LDA run on copper metasilicate (CuSiO₃) in P2₁/m, monoclinic (remark: not the ground state) finished: largest local magnetic moment (spin contribution) = 0.002 Bohr magnetons
LDA+U run on Hf₂FePtSb₂(110) in I4̄2d, tetragonal, film thickness 6.6 Å finished: largest local magnetic moment (spin contribution) = 2.165 Bohr magnetons
r2SCAN run on Sr2OBr2 in Ibam, N substituting for O, 1 in 6 (remark: doubtful) finished: largest local magnetic moment (spin contribution) = 0.799 Bohr magnetons
PBEsol run on double perovskite Ca₂ScOsO₆(010), film thickness 8.4 Å (remark: not the ground state) finished: largest local magnetic moment (spin contribution) = 1.419 Bohr magnetons
vdW-DF-cx run on Rb₂CuF₅ in P4/mmm, tetragonal finished: largest local magnetic moment (spin contribution) = 0.822 Bohr magnetons
HSEsol run on YRuO₃(001) in Pnma, orthorhombic, film thickness 5.1 Å finished: largest local magnetic moment (spin contribution) = 1.861 Bohr magnetons
HSE06 run on NiAsO₄ in I4₁md, tetragonal finished: largest local magnetic moment (spin contribution) = 1.096 Bohr magnetons
HSE03 run on Mn₃SnC in Pm3̄m, cubic finished: largest local magnetic moment (spin contribution) = 2.978 Bohr magnetons [experiment: ordered moment 2.4 μB (cubic antiperovskite, powder, for Mn, neutron diffraction)]
HSE06 run on GdAlO3 perovskite in Pnma, (100) surface, 10.6 Å film finished: largest local magnetic moment (spin contribution) = 6.939 Bohr magnetons
r2SCAN+rVV10 run on KNbO3 in Amm2, Si substituting for O (6-fold site), 1 in 18 (remark: doubtful: differences from other cells or methods may come from unequal k-meshes, smearings or other settings) finished: largest local magnetic moment (spin contribution) = 0.699 Bohr magnetons
LAK run on CaMnF₆ in Fm3̄m, cubic finished: largest local magnetic moment (spin contribution) = 2.801 Bohr magnetons
HSE06 run on Mg₂Cr₂O₇ in C2/m, monoclinic finished: largest local magnetic moment (spin contribution) = 1.225 Bohr magnetons
PBEsol+SOC run on Nd2CN2O2 in P-3m1 finished: largest local magnetic moment (spin contribution) = 2.791 Bohr magnetons, maximum absolute m_orb over all atomic sites = 1.656 Bohr magnetons
HSE06 run on CuMnBiSe₃(010) in P2₁/m, monoclinic, film thickness 5.9 Å (remark: not the ground state) finished: largest local magnetic moment (spin contribution) = 4.235 Bohr magnetons
r2SCAN run on Na₂MoCl₂F₄ in C2/m, monoclinic finished: largest local magnetic moment (spin contribution) = 1.686 Bohr magnetons
r2SCAN run on KCoCl₃, thin film exposing the (101̄0) face, thickness t ≈ 12 Å (ordered-cell indices) finished: largest local magnetic moment (spin contribution) = 2.612 Bohr magnetons
r2SCAN+rVV10 run on Cs₂VBr₆ in Fm3̄m, cubic finished: largest local magnetic moment (spin contribution) = 1.208 Bohr magnetons
PBEsol run on VMo2CrN4 in P3m1, Ta substituting for V, 1 in 4 (remark: doubtful) finished: largest local magnetic moment (spin contribution) = 1.030 Bohr magnetons
LDA+U run on LiNi₂IO₆ in R3, rhombohedral, neutral V_I defect, 40-atom simulation cell (remark: doubtful) finished: largest local magnetic moment (spin contribution) = 1.763 Bohr magnetons
r2SCAN run on MgCu₂P₂O₈ in P1, triclinic finished: largest local magnetic moment (spin contribution) = 0.722 Bohr magnetons
r2SCAN run on CrN2 in P-6m2, (11-20) surface, 6.7 Å film (remark: doubtful) finished: largest local magnetic moment (spin contribution) = 2.447 Bohr magnetons
HSEsol run on neptunium trichloride (NpCl₃) in P6₃/m, hexagonal, (0001) face, film thickness 4.2 Å finished: largest local magnetic moment (spin contribution) = 3.924 Bohr magnetons
PBEsol run on Rb₂AgFeF₆ in Fm3̄m, cubic, Mg_Ag defect, 1 out of 4 (remark: not the ground state) finished: largest local magnetic moment (spin contribution) = 4.039 Bohr magnetons
MS2 run on TiMn₂O₆ in P3̄1m, trigonal (remark: not the ground state) finished: largest local magnetic moment (spin contribution) = 2.634 Bohr magnetons